DFT results

crystal; space group; system; functional; remark; result; lab value
V-Pd compound V₄Pd; Fmmm, orthorhombic; -; PBEsol; -; "average DOS within approximately ±0.2 eV of the Fermi level 1.208 states/eV per atom; polycrystalline shear modulus in the Voigt-Reuss-Hill approximation 51.21 GPa; modulus of elasticity (Hill average) 141.8 GPa; Poisson's ratio (Voigt–Reuss–Hill average) 0.385; isotropic aggregate VP 5.937 km/s; isotropic aggregate VS 2.569 km/s"; -
Ca₂InN₄P; Pmn2₁, orthorhombic; -; r2SCAN; -; E_form -0.86 eV/atom; -
AlCl₅H₂; P1, triclinic; -; r²SCAN+D3(BJ); -; mean atomic volume 23.1 Å^3/atom; -
beta-AlNi; -; +2.25% shear, axes [001] and [110]; PET-OMAD-S (machine-learned potential); -; wavenumber of the lowest-lying optical phonon at the Brillouin zone centre (negative if imaginary) 281.8 cm-1; -
ordered NbTaSi₀.₂₅Ge₀.₇₅; Amm2, orthorhombic; -; HSE06; -; E_form -0.46 eV/atom; -
CaLaIn4; Imm2; -; HSE06; -; mean atomic volume 28.0 Å^3/atom; -
GeInN₂Ta₄; P-6m2, hexagonal; -; r2SCAN; -; mean atomic volume 14.6 Å^3/atom; -
Na₂HgTe₂ (sodium mercury telluride); I4/mmm, tetragonal; -; r²SCAN+D3(BJ); -; mean atomic volume 35.5 Å^3/atom; -
Y₂SnTe₄ (yttrium tin telluride); C2/m, monoclinic; -; PBEsol; doubtful; static relative permittivity 31.4; -
V2PtS4Se2; C2/m; -; r²SCAN+D3(BJ); -; wavenumber of the lowest-lying optical phonon at the Brillouin zone centre (negative if imaginary) 80.19 cm-1; -
Y-Cu-Ga compound YCu₂Ga₂; I4/mmm, tetragonal; -; N12; -; mean atomic volume 16.6 Å^3/atom; -
Al₄Cl₄SSe₃; P1, triclinic; -; r²SCAN+D3(BJ); -; "mh* (harmonic average over directions) 1.230 m0; maximum zone-centre vibrational frequency of the computational cell 566.0 cm-1; ΔE_mix vs. C2/m AlSCl and C2/m AlSeCl 1.900 meV per atom"; -
MgBePb₂As₄ (magnesium beryllium lead arsenide); I-4, tetragonal; -; PET-OMAD-S (machine-learned potential); -; wavenumber of the lowest-lying optical phonon at the Brillouin zone centre (negative if imaginary) 45.90 cm-1; -
Na₃InP₂ (sodium indium phosphide); Ibam, orthorhombic; -; r2SCAN; -; mean atomic volume 24.7 Å^3/atom; Na3InP2 (P21/c): volume 22.15 Å³/atom (diffraction)
Ge₂HfSi₂W; P4mm, tetragonal; -; PBEsol; without LO-TO splitting; top zone-centre optical mode 358 cm-1; -
C₃N₃Nb₅W; P3m1, trigonal; -; PBEsol; -; "elastic stiffness c33 673.9 GPa; elastic stiffness c44 158.6 GPa; Poisson's ratio (Voigt–Reuss–Hill average) 0.262; isotropic aggregate VP 7.884 km/s; isotropic aggregate VS 4.480 km/s; ΘD (elastic) 676.0 K"; -
Cs2BiOF5; I4mm; -; PBEsol; without LO-TO splitting; top zone-centre optical mode 671 cm-1; -
ordered HfGe₀.₂₅Sn₀.₇₅; P-43m, cubic; -; HSE06; without LO-TO splitting; top zone-centre optical mode 195 cm-1; -
Mn-Rh-Al compound MnRh₂Al₃; P4/mmm, tetragonal; -; r²SCAN+SOC; -; net magnetization 0.44 μ_B/atom; -
TiTaNi2Al4; Pmm2; -3% uniaxial strain along [001]; HSE06; -; mean atomic volume 14.1 Å^3/atom; -
YAlGe (yttrium aluminum germanide); P2₁/m, monoclinic; -; r²SCAN+SOC; -; mean atomic volume 20.3 Å^3/atom; YAlGe (Cmcm): volume 20.31 Å³/atom (diffraction)
ZrScSb (zirconium scandium antimonide); P4/nmm, tetragonal; -; PBEsol; -; "average DOS within approximately ±0.4 eV of the Fermi level 0.859 states/eV per atom; maximum zone-centre vibrational frequency of the computational cell 280.7 cm-1; ΔE_mix vs. P4/nmm Sc₂Sb and P4/nmm Zr₂Sb 56.10 meV per atom"; -
ordered NbGe₀.₅Sn₀.₅; R-3m, rhombohedral; in the unit cell of Pb₂GeSn; HSE06; -; calculated energy band gap 0.00 eV; -
Ta-V compound Ta₅V₂; R-3m, rhombohedral; -; PBEsol; -; mean atomic volume 16.4 Å^3/atom; -